| Compound | Space group | Method | Remark | Theoretical E_gap [eV] | experimental value |
|---|---|---|---|---|---|
| ordered MgTe₀.₇₅Se₀.₂₅ | #115 | G0W0 with spin-orbit coupling | - | 3.7 | - |
| HoTiTaO6 | P21/c | r2SCANh | 4f levels left out | 4.9 | - |
| Cs2NaHoCl6 | Fm-3m | HSE06 | 4f levels left out | 6.7 | - |
| AuCaO₂ | #12 | r2SCAN | - | 1.6 | - |
| BiSb₃Te₆ | #166 | HSE06+D3 | - | 0.2 | BiSb3Te6 (alloy, R-3m): band gap 0.17 eV (FTIR absorption edge) |
| ordered Cd₀.₅Zn₀.₅Te₀.₂₅S₀.₇₅ | #5 | HSE06 | - | 2.1 | - |
| Au₂Pd₁₅La₂ | #166 | r2SCAN | - | 0.0 | - |
| Ca₃GeN₃ | #148 | an optimally tuned hybrid with spin-orbit coupling | - | 1.5 | - |
| WC-type ZrSe | - | r2SCAN+rVV10 | - | 0.0 | - |
| zinc-blende beryllium monosulfide | #216 | r2SCAN+rVV10 | - | 3.5 | band gap 5.5 eV |
| Cu₃DyS₃ | #148 | DD-r2SCANH | 4f levels left out | 2.2 | Cu3DyS3 (trigonal, P-3): band gap 1.6 eV (conductivity) |
| Ba2V2O7 | P-1 | G0W0 with spin-orbit coupling | - | 6.0 | band gap 3.09 eV (powder, UV-visible absorption edge) |
| divanadium pentoxide (V₂O₅) | #62 | HSE06+D3 | - | 3.7 | V2O5 (Pmmn): band gap 2.2 eV (indirect) |
| zinc telluride (ZnTe) | #216 | DD-r2SCANH with spin-orbit coupling | - | 2.3 | band gap 2.25 eV (sphalerite, at Γ) |
| In6TeO12 | R-3 | TASK | - | 2.8 | - |
| BeZn₃Te₄ | #121 | r2SCAN0 | - | 3.7 | - |
| Cr₄FeCuSe₈ | #216 | HSE06 | - | 0.6 | - |
| HgZn3Se4 | Pmn21 | HSEsol | - | 1.6 | - |
| Cs₅Te₃ | #87 | HSEsol | - | 1.2 | - |
| CuLiO | #139 | HSE06 | - | 2.3 | - |
| SrAl(BO3)F2 | P-62c | HSE06 | - | 8.2 | - |
| α-quartz-type FePO4 | P3121 | HSE06 | - | 4.2 | - |
| Cr₆O₁₁ | #2 | HSE06 | - | 0.2 | - |
| Ga₄GeSb₂Se | #82 | HSE06 | - | 0.9 | - |